DFT results

fcc cadmium by DFT-PBE => volume 23.0 Å³/atom [experiment: Cd (P63/mmc): volume 21.59 Å³/atom (diffraction)]